Calculated properties

crystal & space group & system & experimental value & method & remark & highest optical phonon frequency at Γ [cm⁻¹] \\
\hline
orthorhombic TaIrNi & Imm2 & - & - & HSE06 & without LO-TO splitting & 229 \\
orthorhombic Sc2ZrN3 & Immm & - & - & PBEsol & without LO-TO splitting & 556 \\
rhombohedral Sr2AuN & R-3m & - & - & PBEsol & without LO-TO splitting & 366 \\
Ta2CrIr & P4/mmm & - & - & BEEF-vdW & without LO-TO splitting & 274 \\
Mg3SSe2 & Immm & +1% biaxial strain in the (001) plane & - & r2SCAN & without LO-TO splitting & 258 \\
tetragonal BaLaCuO4 & I4mm & - & - & MACE-MPA-0 (machine-learned potential) & without LO-TO splitting & 519 \\
trigonal BaSi2 & P-3m1 & - & BaSi2 (orthorhombic, Pnma): highest zone-centre phonon = 486 cm⁻¹ (film, Raman microscopy) & PBEsol & without LO-TO splitting & 415 \\
monoclinic Zn2Y2Cu2As3P & Cm & -2% equibiaxial strain in (001) & - & PBEsol & without LO-TO splitting & 298 \\
tetragonal MgBe2ZnS4 & P-42m & +2% equibiaxial strain in (001) & - & SevenNet-0 (machine-learned potential) & without LO-TO splitting & 513 \\
BeTe & F-43m & -0.75% uniaxial strain along [110] & BeTe (F-43m): highest zone-centre phonon = 461 cm⁻¹ (film, Raman scattering) & GFN1-xTB (tight binding) & without LO-TO splitting & 634 \\
Sc3CoIn2 & P4/mmm & +1.2% biaxial strain in the (110) plane & - & PET-OMat-S (machine-learned potential) & without LO-TO splitting & 264 \\
rhombohedral Cs3Rb2AgSb2 & R-3m & - & - & SevenNet-0+D3(BJ) (machine-learned potential) & without LO-TO splitting & 172 \\
SrYLiSe3 & Cmcm & - & - & PET-MAD-S 1.6 (machine-learned potential) & without LO-TO splitting & 396 \\
Ga & Cmcm & at 9 GPa & Ga (Cmce) at ambient pressure: highest zone-centre phonon = 246 cm⁻¹ (Raman scattering) & HSE06 & without LO-TO splitting & 234 \\
cubic WMnCrAl & F-43m & - & - & HSE06 & doubtful; without LO-TO splitting & 304 \\
cubic Na2ZrBr6 & Fm-3m & - & - & r²SCAN+D3(BJ) & without LO-TO splitting & 237 \\